compound, space group, system, method, remark, result, lab value
CoNi₂Cu, Pmm2, -, WC, -, density of electronic states g(E) within roughly 0.2 eV on either side of the Fermi level 1.117 states/eV per atom; avg. Fermi velocity v_F 2.534 10⁵ m/s; spin polarization P close to the Fermi level -69.75 %; largest on-site spin moment 1.660 μB, -
NaBiSe₂(112̄0) surface, R3m, 9.8 Å slab, PBEsol, -, nearest-neighbor distance averaged over all atoms 2.708 Å; slab thickness between the outermost nuclei 8.242 Å; shortest nearest-neighbor distance 2.543 Å, -
CsCl-type PdIn(110) surface, -, 9.2 Å slab, PBEsol, -, work function 4.57 eV, -
RuPdSi₂, Pmn2₁, -, PBE, -, a 3.127 Å; b-axis lattice constant 5.623 Å; lattice constant c 6.476 Å, -
GaAlAs₂, Cm, -, PBEsol, -, formation enthalpy -0.37 eV per atom, -
BaZnPF(100) surface, P4/nmm, 6.3 Å slab, HSE06@PBE, -, computed direct band gap 1.627 eV, -
BiSbSTe2, R3m, -, LDA, -, reciprocal of the direction-averaged inverse hole effective mass 0.193 m_e, -
GeSi₁₅, Cm, "P(Si) center (site 3 of 15), sublattice concentration 1/45", r2SCAN, doubtful, substitution energy 0.32 eV, -
platinum diarsenide, P3̄m1, -, PBEsol, doubtful: it includes the strain energy of another functional's geometry, formation enthalpy -0.19 eV per atom, "PtAs2 (Pa-3): formation enthalpy -175.7 kJ/mol, or -0.6071 eV/atom (powder, 298 K, torsion effusion decomposition pressures)"
W3MoSe4Te4, Pm, "neutral Te vacancy (site 1 of 4), 24-atom cell", r2SCAN+rVV10, -, average outward relaxation of the first-neighbor shell around the defect -0.055 Å; max. displacement of host atoms 0.131 Å, -
zinc fluoride, -, "thin film exposing the (001) face, thickness ~8 Å, Cd replacing the outermost Zn atoms", HSE06@PBE, -, conduction band minimum below the vacuum level 3.28 eV, -
PtCu(101̄1) surface, R3̄m, 6.9 Å slab, r2SCAN, -, density of electronic states g(E) within roughly 0.2 eV on either side of the Fermi level 0.777 states/eV per atom, -